Simulation summary

Task: estimate the r²SCAN result for the (001) face of lanthanum orthoniobate (I4$_{1}$/a, no. 88) (14.7 Å thick).
Answer: valence band maximum below the vacuum level 7.2 eV

Q: What does PBE+D3(BJ) give for the (100) surface of matlockite-type BaFI (P4/nmm) (4.6 Å film)?
A: The valence band maximum below the vacuum level is 6.4 eV.

Q: What does PBE+D3(BJ) give for the (010) face of InGaAlN$_{3}$ (Cm, no. 8) (9.7 Å thick)?
A: The valence band maximum below the vacuum level is 5.4 eV.

Task: estimate the SCAN result for an isolated sheet of molybdenum(IV) sulfide.
Answer: valence band maximum below the vacuum level 6.2 eV

Q: What does PBEsol give for the (100) face of MgPbO$_{2}$ (P4/nmm, no. 129) (6.0 Å thick)?
A: The valence band maximum below the vacuum level is 4.7 eV.

Q: What does HSE06@PBE give for the (0001) face of beta-trisilicon tetranitride (4.4 Å thick)?
A: The valence band maximum below the vacuum level is 6.8 eV.

Q: What does PBE0@PBE give for the (001) face of CsBSe$_{3}$ (P2$_{1}$/c, no. 14) (11.8 Å thick)?
A: The valence band maximum below the vacuum level is 5.6 eV.

Q: What does PBEsol+D3(BJ) give for an isolated sheet of aluminium monoselenide (C2/m, no. 12) (2-layer stack)?
A: The valence band maximum below the vacuum level is 4.9 eV.

Task: estimate the PBE0@PBE result for the (110) face of zincblende zinc telluride (6.6 Å thick).
Answer: valence band maximum below the vacuum level 6.2 eV
In the lab, it shows an ionisation energy of 5.76 eV ((110) face).

Task: estimate the PBEsol result for an isolated sheet of hafnium(IV) selenide.
Answer: valence band maximum below the vacuum level 5.5 eV

Task: estimate the PBEsol result for the (11$\bar{2}$0) face of HgSnN$_{2}$ (R3m, no. 160) (5.4 Å thick).
Answer: valence band maximum below the vacuum level 5.1 eV

Q: What does PBEsol give for the (100) surface of ZrTiO4 (C2) (7.3 Å film)?
A: The valence band maximum below the vacuum level is 7.6 eV.